Computed values

Ni5Cu (P4/mmm, No. 123) | optB88-vdW | net magnetic moment: 0.4 μB/atom
wolframite-type nickel(II) molybdate, +1.2% strain applied along the [100] axis | HSE06 (remark: not the ground state) | net magnetic moment: 0.3 μB/atom
MnCrB2 (Amm2) | TPSS | net magnetic moment: 0.5 μB/atom
B19 TiAu martensite, (001)-plane biaxial strain: +1.5%, cell clamped out of plane | LDA | net magnetic moment: 0.2 μB/atom
dicobalt boride (Co2B) (I4/mcm, No. 140), +1.6% (001) biaxial strain | optB88-vdW | net magnetic moment: 0.6 μB/atom; vs expt.: unstrained Co2B (I4/mcm): saturation moment per atom 0.507 μB (printed per 3d atom)
FeRhNi (I4mm) | PBEsol+SOC | net magnetic moment: 1.1 μB/atom
CsCl-type cobalt monosilicide | PBEsol | net magnetic moment: 0.2 μB/atom
Fe5NiGa2 (I4/mmm, No. 139) | PBEsol | net magnetic moment: 1.5 μB/atom
gadolinium orthotantalate (GdTaO4) (P2/c, No. 13), applied [010]–[100] shear of +4.5% | r2SCAN | net magnetic moment: 1.2 μB/atom; vs expt.: unstrained GdTaO4 (C2/c): saturation moment per atom 1.147 μB (powder, saturating magnetisation at 2 K and 9 T)
NbNi3 (Pm-3m, No. 221) | AM05 | net magnetic moment: 0.1 μB/atom
Na4IrO4 (C2/m, No. 12) | r2SCAN | net magnetic moment: 0.3 μB/atom
cobalt monoboride (CoB) (P6_3/mmc, No. 194), keeping the IrB lattice | r2SCAN+rVV10 | net magnetic moment: 0.0 μB/atom
Cr2AlGaS6 (Cm, No. 8) | optPBE-vdW | net magnetic moment: 0.6 μB/atom
Na2TiCrS4 (P2/m, No. 10) | r2SCAN | net magnetic moment: 0.5 μB/atom
Ba2CrSbO6 (Fm-3m, No. 225), -0.75% (111) biaxial strain | r2SCAN | net magnetic moment: 0.3 μB/atom
CrFe2Pd2 (I4/mmm, No. 139), at p = 3 GPa | LDA (remark: doubtful: the result may owe much to the strain of another method's geometry) | net magnetic moment: 0.7 μB/atom
RbFeSe2 (C2/c, No. 15), +0.8% (010) biaxial strain | PBEsol | net magnetic moment: 0.0 μB/atom
MoPt3Al2 (P4/mmm), on the lattice of MoRu3Al2 | r2SCAN | net magnetic moment: 0.1 μB/atom
LuScTi4Co6 (I4/mmm) | WC | net magnetic moment: 0.3 μB/atom
cubic perovskite strontium ferrate(IV), +1.5% (110) biaxial strain | HSE06 | net magnetic moment: 0.8 μB/atom; vs expt.: unstrained SrFeO3 (Pm-3m): saturation moment per atom 0.7 μB (in a saturating field, 4 K, pulsed-field magnetization along [111])
monoclinic nickel tungsten oxide, -1.5% (100) biaxial strain | r2SCAN+rVV10 (remark: not the ground state) | net magnetic moment: 0.3 μB/atom
ScTiIn (Cmcm, No. 63) | HSE06 | net magnetic moment: 0.7 μB/atom
CoMo3 (Immm, No. 71), +1% strain along the [001] axis, no transverse cell relaxation | HSE06 | net magnetic moment: 0.6 μB/atom
CuSc2CrO6 (C2/m, No. 12) | PBEsol | net magnetic moment: 0.1 μB/atom
Sc3CoIn2 (P4/mmm, No. 123), -1.2% (110) biaxial strain | PBEsol+SOC | net magnetic moment: 0.1 μB/atom
GdRbS2 (R-3m, No. 166) | r2SCAN | net magnetic moment: 1.8 μB/atom
NbMoSeTe3 (P3m1, No. 156), -1.5% (0001) biaxial strain | rVV10 (remark: doubtful: two programs disagree under rVV10) | net magnetic moment: 0.1 μB/atom
NiIn2 (Fm-3m, No. 225), keeping the AuIn2 lattice | PBEsol | net magnetic moment: 0.0 μB/atom
Mn5Ga (Cmmm, No. 65) | PBEsol | net magnetic moment: 0.6 μB/atom
B2 MnZn, keeping the MnAl lattice | HISS | net magnetic moment: 2.1 μB/atom
L12 MnNi3 | r2SCAN | net magnetic moment: 1.4 μB/atom; vs expt.: saturation moment per atom 1.1 μB (Cu3Au(L1_2) type, ordered, extrapolated to 0 K, highest reported value)
Cr3Fe3Ir2N2 (Fmmm, No. 69) | rev-vdW-DF2 (remark: doubtful) | net magnetic moment: 0.3 μB/atom